Computed values

We ran r2SCAN+rVV10 on Pb2Ni2BaO7 (space group #139) (remark: not the ground state) and found that its DOS within ~0.4 eV of EF is 0.170 states/eV per atom, its spin polarization around the Fermi energy is 40.18 % and its max. atomic spin moment ms is 1.691 μ_B.

When Zn3PI3 (space group #6) is calculated with WC, the cell volume per atom is 29.6 Å³ per atom.

When ordered La3P2Se0.5S0.5 (space group #12) is calculated with r2SCAN, the cell volume per atom is 27.7 Å³ per atom.

When Na2Au2SnPbO4 (space group C2) is calculated with PBEsol, the cell volume per atom is 16.2 Å³ per atom.

In the lab, LiCl (Fm-3m) shows a shear modulus of 19.26 GPa (rock salt, 295 K, Hill average of single-crystal constants, ultrasonic pulse), a Young's modulus of 47.97 GPa (NaCl structure, polycrystal, 298 K, Voigt-Reuss-Hill average of single-crystal constants, from single-crystal elastic constants), a C11 of 49.27 GPa (B1, single crystal, 298 K, adiabatic), a C12 of 22.8 GPa (rock-salt, single crystal, 298 K) and a C44 of 24.6 GPa (rock-salt, single crystal, 298 K). We ran PBEsol on B1 lithium chloride and found that its Hill shear modulus is 23.74 GPa, its polycrystalline Young's modulus (Hill) is 58.14 GPa, its elastic modulus C11 is 63.60 GPa, its elastic modulus C12 is 20.96 GPa and its elastic modulus C44 is 25.51 GPa.

When CdSrC2N4 (space group #166) (2 + 2 superlattice) is calculated with HSE06, the computed E_gap is 3.74 eV.

We ran LAK on Al4AuPt (space group #123) (remark: doubtful: the cell and its end members may not have kept one structure) and found that its ΔH_mix relative to AuAl2 (Fm-3m) and PtAl2 (Fm-3m) is -0.671 meV per atom.

We ran PBEsol on CdAg2SiSe3Te (space group #8) (+3% biaxial strain in the (100) plane) and found that its lowest ω_opt(Γ) (< 0 if imaginary) is 27.35 1/cm.

When ordered NaMg0.5Zn0.5As (space group #115) is calculated with AM05, the cell volume per atom is 21.7 Å³ per atom.

Experimentally, unstrained NiAl (Pm-3m) has a density of 5.86 g/cm³. When B2 NiAl (space group Pm-3m) (-2% uniaxial strain along [110]) is calculated with r2SCAN, the ρ_calc is 6.119 g/cc, the mean nearest-neighbour distance is 2.457 Å, the minimum first-shell coordination distance d_min of Al is 2.457 Å, the d_max from Al to its first coordination shell is 2.487 Å and the average transverse strain is 0.556 %.

We ran DD-r2SCANH on ordered SrCaMgAs0.5P1.5 (space group #8) (+1.5% shear strain between [001] and [010]) and found that its computed min. direct gap is 2.397 eV.

We ran PBEsol on Na2AsPS4 (space group #1) (+2% uniaxial strain along [001], other dimensions held) and found that its lowest ω_opt(Γ) (< 0 if imaginary) is 55.97 1/cm, its mean electronic dielectric constant ε∞ is 5.579 and its long-wavelength index of refraction (isotropic average) is 2.362.

As measured, InNaS2 (R-3m) has a band gap of 2.3 eV. When InNaS2 (space group #156) is calculated with r2SCAN, the computed E_gap is 2.37 eV.

When potassium tellurate(VI) (space group #139) is calculated with SevenNet-l3i5 (machine-learned potential), the formation energy from the elements is -1.39 eV atom⁻¹.

When ZnIn3 (space group #221) is calculated with LDA (remark: without LO-TO splitting), the top zone-centre optical mode is 131 1/cm.

We ran LDA on PtSnZrS6 (space group #156) (remark: doubtful: it includes the strain energy of another functional's geometry) and found that its formation energy from the elements is -0.91 eV atom⁻¹.

We ran r2SCAN+rVV10 on ordered K2NaAs0.5Sb0.5 (space group #187) and found that its computed E_gap is 0.66 eV.

Experiment gives unstrained MgSiO3 (Pbca) a volume of 10.43 Å³/atom (diffraction). When high-pressure clinoenstatite (MgSiO3) (space group C2/c) (-2.25% biaxial strain in the (001) plane) is calculated with MS1, the cell volume per atom is 9.9 Å³ per atom.

When ordered Tl2PtSTe0.5Se0.5 (space group #8) is calculated with PET-OMAD-S (machine-learned potential), the cell volume per atom is 25.4 Å³ per atom.

When Zr2TaGe6 (space group #21) is calculated with r2SCAN, the ρ(300 K) is 20.6 μΩ·cm.

We ran HISS+SOC on ordered Cs0.5Rb2.5AuBr2 (space group #12) (remark: doubtful: it includes the strain energy of another functional's geometry) and found that its ΔH_mix relative to Rb3AuBr2 (Immm) and Cs3AuBr2 (Immm) is 2.100 meV per atom.

We ran LAK on Ag5Cu (space group P4/mmm) (remark: doubtful: it includes the strain energy of another functional's geometry) and found that its formation energy from the elements is 0.10 eV atom⁻¹.

When CuRhHfSi2 (space group #119) is calculated with rev-vdW-DF2, the DOS within ~0.2 eV of EF is 0.433 states/eV per atom.

We ran HSE06 on Ta5Hg (space group P4/mmm) and found that its cell volume per atom is 18.6 Å³ per atom.

When TaV2MoC4 (space group #25) is calculated with r2SCAN, the ρ_calc is 8.956 g/cc, the mean nearest-neighbour distance is 2.101 Å, the cell parameter a is 3.033 Å, the unit-cell parameter b is 4.307 Å, the lattice constant c is 6.059 Å and the ⟨dNN⟩ (Mo site, 6-fold coordination) is 2.174 Å.

We ran TASK on Ga2CdSiAs4 (space group #121) and found that its conduction-band effective mass is 0.09 m_e.

We ran HISS on RhTa5 (space group #65) and found that its computed E_gap is 0.00 eV.

When TaTiSi4 (space group #22) is calculated with PBEsol, the cell volume per atom is 14.0 Å³ per atom.

We ran r2SCAN+rVV10 on silicon monophosphide (space group #164) (-1% biaxial strain in the (0001) plane) and found that its strain energy is 2.808 meV per atom and its average in-plane stress (tensile positive) is -2.157 GPa.

We ran r2SCAN on KGa2F7 (space group Cmmm) and found that its static dielectric constant is 13.6.

We ran HSE06 on SrCdS2O8 (space group P-3m1) and found that its computed min. direct gap is 6.099 eV.

When Ba4SbI2Cl3 (space group #8) is calculated with PBEsol (remark: doubtful: differences from other cells or methods may come from unequal k-meshes, smearings or other settings), the mean electronic dielectric constant ε∞ is 4.245.